DFT results

Cd6SeS3Te2 (C2); GGA-PBEsol; volume 28.2 Å^3/atom
monoclinic C₂HgN₂S₂ (C2/m), at a pressure of 2 GPa; PET-OMAD-S+D3(BJ) (machine-learned potential); volume 16.4 Å^3/atom; vs experiment: C2HgN2S2 (C2/m) at ambient pressure: volume 20.12 Å³/atom (diffraction)
tetragonal AlGa₂As₃ (I4̄m2), +1% isotropic strain within the (001) plane; PBEsol+D3(BJ); volume 22.6 Å^3/atom
V2Cr3 (I4/mmm); BEEF-vdW; volume 12.2 Å^3/atom
tetragonal Pt₁₀RhIr (I4/mmm), at a pressure of 4.5 GPa; GGA-PBEsol; volume 14.6 Å^3/atom
orthorhombic Sr₆SiGeO₂ (Imm2), at a pressure of 1.5 GPa; r2SCAN meta-GGA; volume 24.9 Å^3/atom
SrRh2GeP (I4mm); PET-OMAD-S (machine-learned potential); volume 17.7 Å^3/atom
monoclinic Ge₃PbC₄ (Pm); DFT-LDA; volume 14.3 Å^3/atom
tetragonal MgPb₃Se₄ (P4/mmm); GFN1-xTB (tight binding); volume 25.0 Å^3/atom
LiO (P-6m2); HSE06 hybrid DFT; volume 8.2 Å^3/atom; vs experiment: LiO (P63/mmc): volume 8.47 Å³/atom (diffraction)
Ni3Al (I4/mmm); HSE06 hybrid DFT; volume 11.0 Å^3/atom
monoclinic AlGa₃PSb₃ (Cm); r2SCAN meta-GGA; volume 26.6 Å^3/atom